Simulation summary

DFT (PBEsol) gives WMoO6 (Amm2, #38) an incompressibility of 138 GPa.

hybrid DFT (HSE06) predicts that a (111)-oriented PbF2 surface (Fm-3m, #225) (film thickness 13.8 Å) has a conduction band minimum below the vacuum level of 1.97 eV.

DFT-LDA gives a (110)-oriented L10 NiCo surface (film thickness 5.1 Å) (remark: doubtful: it includes the strain energy of another functional's geometry) a γ_surf of 3.13 J/m^2.

DFT (PBE) gives Al7P3Sb2As2 (P1, #1) an enthalpy of formation of -0.43 eV/atom.

DFT (PBE) gives Se(Sb)^0 (site 1 of 3) in a sheet of ScSb3Se2Te4 (20-site supercell) a vertical distance between the top and bottom atoms of 7.284 angstrom, a mean radial shift ⟨Δr⟩ of the defect's first neighbours (negative if inward) of 0.153 angstrom and a greatest distance moved by any host atom of 0.690 angstrom.

DFT-LDA gives a (110)-oriented CsCl-type RuAl surface (film thickness 4.2 Å) a γ_surf of 2.74 J/m^2.

DFT (PBE) gives V(Lu)^0 in half-Heusler BiPtLu (24-site supercell) a density of states N(E) averaged over approximately EF ± 0.4 eV of 0.335 states/eV per atom.

DFT (PBEsol) predicts that BaTeO3 (P2_1/m, #11) has a V/N of 18.1 Å³ per atom. Experimentally, it has a volume of 18.76 Å³/atom (diffraction).

DFT (PBEsol) gives CoVB2 (I-4m2, #119) a unit-cell edge length a of 2.956 angstrom, a lattice parameter c of 15.07 angstrom, a crystallographic density Dx of 6.633 g/cm³, an average nearest-neighbor distance of 1.958 angstrom and a smallest interatomic separation of 1.796 angstrom.

DFT (r2SCAN) gives a neutral Mo vacancy in WMo2C3 (P-6m2) (24-atom cell) a density of states N(E) averaged over approximately EF ± 0.4 eV of 0.257 states/eV per atom.

vdW-DF-cx gives a neutral Te vacancy (site 2 of 2) in Zn6SSe3Te2 (P3m1) (36-atom cell) a theoretical largest Eg near the Fermi energy of 0.762 eV and a theoretical HOMO-LUMO gap of 0.762 eV.

PBE+SOC gives PtLi2 (P6/mmm, #191) a density of states N(E) averaged over approximately EF ± 0.2 eV of 0.243 states/eV per atom and an average Fermi velocity of 7.492 10⁵ m/s.